crystal  symmetry  method  result  lab value
α-Bi2O2(SeO3)  -  HSE06  computed smallest direct gap 4.42 eV; computed electronic band gap E_g with SOC included 3.78 eV; ρ 7.24 g cm⁻³; signed distance to the hull of all other phases (positive above) -48 meV atom⁻¹  -
ordered CuGa0.5Al0.5Te2  I-4  HSE06  computed smallest direct gap 1.68 eV; ρ 5.51 g cm⁻³  CuGa0.5Al0.5Te2 (alloy, I-42d): band gap 1.65 eV (film, optical absorption)
Rb4PdBr2  I-42d  HSE06  computed smallest direct gap 1.93 eV  -
ZnH(BF4)  C2/c  HSE06+D3  computed smallest direct gap 6.66 eV; ρ 3.09 g cm⁻³; signed distance to the hull of all other phases (positive above) 5 meV atom⁻¹  -
Li3ScF6  P321  HSE06  computed smallest direct gap 9.25 eV  -
double perovskite Ba2MgUO6  -  HSE06  computed smallest direct gap 3.95 eV  -
LaLuSc2O6  Pmc21  r²SCAN  computed smallest direct gap 4.80 eV  -
thallium(I) tricyanomethanide  P-1  HSE06  computed smallest direct gap 4.02 eV  -